{"compound": "MoO3", "space_group": "P-1", "experiment": "MoO3 (Pnma): highest zone-centre phonon = 996 cm⁻¹ (298 K, b_u Mo-O stretch, infrared)", "method": "r²SCAN", "remark": "without LO-TO splitting", "ω_max(Γ) [cm⁻¹]": 1028}
{"compound": "chalcopyrite GaAlAs2", "space_group": "I-42d", "method": "r²SCAN", "remark": "without LO-TO splitting", "ω_max(Γ) [cm⁻¹]": 365}
{"compound": "BaAg2MnS4", "space_group": "I222", "method": "r²SCAN", "remark": "without LO-TO splitting", "ω_max(Γ) [cm⁻¹]": 346}
{"compound": "K2LaBiTe4", "space_group": "P2/m", "method": "r²SCAN+rVV10", "remark": "without LO-TO splitting", "ω_max(Γ) [cm⁻¹]": 146}
{"compound": "PrVO4", "space_group": "I41/amd", "experiment": "highest zone-centre phonon = 869 cm⁻¹ (Raman)", "method": "r²SCAN", "remark": "without LO-TO splitting", "ω_max(Γ) [cm⁻¹]": 894}
{"compound": "pyrochlore Cd2Ru2O7", "method": "r²SCAN", "remark": "without LO-TO splitting", "ω_max(Γ) [cm⁻¹]": 784}
{"compound": "BaAgAuTe2", "space_group": "Cmme", "method": "r²SCAN+rVV10", "remark": "has imaginary modes; without LO-TO splitting", "ω_max(Γ) [cm⁻¹]": 195}
{"compound": "PtSnO4", "space_group": "I4_1md", "method": "r²SCAN", "remark": "without LO-TO splitting", "ω_max(Γ) [cm⁻¹]": 787}
{"compound": "BaLaMnTe4", "space_group": "P21/m", "method": "r²SCAN+rVV10", "remark": "has imaginary modes; without LO-TO splitting", "ω_max(Γ) [cm⁻¹]": 229}
{"compound": "CaGeIrO5", "space_group": "C2/c", "method": "r²SCAN", "remark": "without LO-TO splitting", "ω_max(Γ) [cm⁻¹]": 809}
{"compound": "MoPO4", "space_group": "Cmcm", "method": "r²SCAN+U", "remark": "without LO-TO splitting", "ω_max(Γ) [cm⁻¹]": 1207}
{"compound": "YNiGe3", "space_group": "Cmmm", "method": "r²SCAN", "remark": "without LO-TO splitting", "ω_max(Γ) [cm⁻¹]": 310}
{"compound": "DyNi4Cd", "space_group": "F-43m", "method": "r²SCAN", "remark": "without LO-TO splitting", "ω_max(Γ) [cm⁻¹]": 299}
{"compound": "ZrSeS", "space_group": "P2_1/m", "method": "r²SCAN+rVV10", "remark": "without LO-TO splitting", "ω_max(Γ) [cm⁻¹]": 316}
{"compound": "In2P2O7", "space_group": "P2_1/c", "method": "r²SCAN", "remark": "without LO-TO splitting", "ω_max(Γ) [cm⁻¹]": 1229}
{"compound": "Ga2V3O8", "space_group": "C2/c", "method": "r²SCAN+U", "remark": "without LO-TO splitting", "ω_max(Γ) [cm⁻¹]": 754}
{"compound": "La4Ge3S12", "space_group": "R3c", "method": "r²SCAN", "remark": "without LO-TO splitting", "ω_max(Γ) [cm⁻¹]": 416}
{"compound": "Ba2HfS4", "space_group": "I4/mmm", "method": "r²SCAN+rVV10", "remark": "without LO-TO splitting", "ω_max(Γ) [cm⁻¹]": 371}
{"compound": "Ca2Fe2O5", "space_group": "Pbam", "method": "r²SCAN+U", "remark": "has imaginary modes; without LO-TO splitting", "ω_max(Γ) [cm⁻¹]": 715}
{"compound": "NiCo4S8", "space_group": "F-43m", "method": "r²SCAN", "remark": "without LO-TO splitting", "ω_max(Γ) [cm⁻¹]": 380}
{"compound": "Cu2FeCrO4", "space_group": "P-3m1", "method": "r²SCAN+U", "remark": "without LO-TO splitting", "ω_max(Γ) [cm⁻¹]": 738}
{"compound": "BaNiP2O7", "space_group": "P-1", "method": "r²SCAN+U", "remark": "without LO-TO splitting", "ω_max(Γ) [cm⁻¹]": 1216}
{"compound": "CaRhF6", "space_group": "P312", "method": "r²SCAN", "remark": "without LO-TO splitting", "ω_max(Γ) [cm⁻¹]": 611}
{"compound": "Ba2Mg3Si4", "space_group": "C2/m", "method": "r²SCAN", "remark": "without LO-TO splitting", "ω_max(Γ) [cm⁻¹]": 396}